crystal & space group & case & method & remark & result & measured \\
\hline
Ru7Rh2Ni & P3m1 & -4.5% biaxial strain in the (0001) plane, other dimensions held & MACE-MPA-0 (machine-learned potential) & - & elastic strain energy 156.8 meV/atom; mean in-plane normal stress in the tension-positive convention -45.14 GPa & - \\
C$_{26}$H$_{26}$Br$_{2}$N$_{2}$Se$_{3}$ & P-1, #2 & - & rVV10 & - & mass per unit volume 1.985 g/cc; mean NN distance 1.219 angstrom; lattice constant a 8.725 angstrom; cell parameter along the b axis 12.88 angstrom; lattice parameter c 13.02 angstrom; mean bond length between the Se site and its 2 nearest neighbours 1.876 angstrom & - \\
WTi$_{2}$IrO$_{8}$ & Cmm2, #35 & +1.5% uniaxial deformation along [001], cell otherwise fixed & PBEsol & - & DOS near E$_{F}$ (about ±0.4 eV) 0.226 states/eV per atom; elastic strain energy 2.510 meV/atom; uniaxial tensile stress (negative in compression) 5.366 GPa & - \\
MnFePtNi$_{5}$ & P4/mmm, #123 & lattice fixed to that of MnFeCoNi$_{5}$ & PBEsol & - & DOS near E$_{F}$ (about ±0.2 eV) 0.885 states/eV per atom; spin polarization around the Fermi energy -21.45 %; largest atomic spin magnetic moment 3.084 Bohr magnetons & - \\
C$_{14}$H$_{18}$Br$_{2}$At$_{2}$N$_{2}$ & P-1, #2 & external pressure of 1.5 GPa & r²SCAN & doubtful & electron effective mass 4.53 m₀ & - \\
FePt$_{6}$Ni & P4/mmm, #123 & - & SCAN & - & DOS near E$_{F}$ (about ±0.2 eV) 0.811 states/eV per atom; largest atomic spin magnetic moment 3.486 Bohr magnetons & - \\
K3In2Br5 & I4/mmm & - & PET-OMat-S (machine-learned potential) & - & average volume per atom 37.6 A^3/atom & - \\
Cu$_{3}$Bi & Pmmn, #59 & lattice fixed to that of Cu$_{3}$Sn & PBEsol & - & DOS near E$_{F}$ (about ±0.2 eV) 0.291 states/eV per atom & - \\
La2CuAu3Sb4 & P-4m2 & - & SCAN+rVV10 & doubtful & DOS near E$_{F}$ (about ±0.2 eV) 0.294 states/eV per atom & - \\
NpPt & Cmcm, #63 & (001) in-plane biaxial strain of +1% & PBEsol & - & maximum first-shell bond length around platinum 3.101 angstrom; ε$_{zz}$ (z normal to the (001) plane) -1.484 % & - \\
Yb2Eu2Bi2O & I4/mmm & +4.5% biaxial strain in the (001) plane & PBEsol & 4f moments left out & magnetic moment per atom 2.00 μB/atom & - \\
2H delafossite copper(I) chromite & - & - & PBEsol & - & lattice constant a 2.964 angstrom; lattice parameter c 11.31 angstrom; mass per unit volume 5.693 g/cc; mean NN distance 1.871 angstrom; shortest Cr nearest-neighbour distance 1.978 angstrom; maximum first-shell bond length around chromium 1.978 angstrom & a = 2.974, c = 11.4 Å (diffraction) \\
CoPtNi$_{4}$Si$_{6}$ & Pmm2, #25 & - & r²SCAN & - & average volume per atom 11.8 A^3/atom & - \\
CaSb & P6$_{3}$/mmc, #194 & - & HSE06 & - & theoretical band gap E$_{g}$ 0.00 eV & - \\
MoNi$_{4}$Cu & I422, #97 & - & PBEsol & - & average volume per atom 12.3 A^3/atom & - \\
Au$_{2}$MoO$_{4}$ & Fd-3m, #227 & - & PBEsol+DMFT & - & maximum long-time d-shell magnetic moment in the paramagnetic phase 0.040 Bohr magnetons; largest unscreened (instantaneous) d-shell local moment 1.574 Bohr magnetons & - \\
Li$_{2}$CdSiS$_{2}$Se$_{2}$ & Pc, #7 & - & HSE06 & doubtful: it includes the strain energy of another functional's geometry & energy relative to the Fmm2 ordering -2.696 meV/atom & - \\
In$_{5}$N$_{2}$As$_{3}$ & R3m, #160 & - & r²SCAN & - & DOS near E$_{F}$ (about ±0.2 eV) 0.091 states/eV per atom & - \\
Ti2Rh & I4/mmm & -1.5% uniaxial strain along [001] & HSE06 & - & average volume per atom 14.9 A^3/atom & - \\
ordered Sr$_{0.25}$Ca$_{0.75}$Po & Pm-3m, #221 & (110) in-plane biaxial strain of +1% & PET-MAD-S 1.6 (machine-learned potential) & - & average volume per atom 36.3 A^3/atom & - \\
Ti2V3Mo & R-3m & - & HSEsol & - & elastic stiffness c33 347.2 GPa; elastic stiffness c44 46.30 GPa; Poisson's ratio (Voigt–Reuss–Hill average) 0.379; longitudinal wave speed c$_{L}$ in a polycrystal 6.332 km s⁻¹; transverse wave speed c$_{T}$ in a polycrystalline solid 2.792 km s⁻¹; θ$_{D}$ from the mean sound velocity 383.6 K & - \\
ordered AlP$_{0.5}$As$_{0.5}$ & Pmn2$_{1}$, #31 & uniaxial [010] strain of +1.2% & OFR2 & - & electron effective mass 0.33 m₀ & - \\
SnSSe & P6$_{3}$mc, #186 & (0001) in-plane biaxial strain of +1% & r2SCAN+D3(BJ) & - & average volume per atom 25.0 A^3/atom & - \\
Ga$_{2}$BN$_{3}$ & Imm2, #44 & external pressure of 5 GPa & revTPSS & - & average volume per atom 9.2 A^3/atom & - \\
Ag4Au5Zn & P2/m & +1% uniaxial strain along [100] & r2SCAN+SOC & - & theoretical band gap E$_{g}$ 0.00 eV & - \\
Ca$_{8}$Pd & Fm-3m, #225 & - & HSE06 & - & theoretical band gap E$_{g}$ 0.00 eV & - \\
Na3Mn2BiO6 & C2/m & at 15 GPa & r2SCAN+rVV10 & - & largest atomic spin magnetic moment 3.591 Bohr magnetons & - \\
NaCuBi$_{2}$O$_{2}$S$_{2}$ & P-4m2, #115 & - & rev-vdW-DF2 & - & theoretical direct band gap 0.864 eV & - \\
Sr$_{2}$MnNbO$_{6}$ & Fm-3m, #225 & - & LDA & doubtful: it includes the strain energy of another functional's geometry & E$_{f}$ -3.08 eV atom⁻¹ & - \\
MgCoSn & P4/nmm, #129 & - & HSE06 & - & magnetic moment per atom 0.60 μB/atom & - \\
Li$_{2}$SnGeS$_{4}$ & Cm, #8 & (100) in-plane biaxial strain of -0.5% & HSE06 & - & theoretical band gap E$_{g}$ 2.71 eV & - \\
Y$_{2}$Co$_{5}$P$_{2}$ & P4/mmm, #123 & (001) in-plane biaxial strain of -1.5% & PBEsol & - & DOS near E$_{F}$ (about ±0.2 eV) 0.632 states/eV per atom; spin polarization around the Fermi energy -20.87 %; largest atomic spin magnetic moment 0.350 Bohr magnetons; elastic strain energy 5.028 meV/atom; mean in-plane normal stress in the tension-positive convention -3.971 GPa & - \\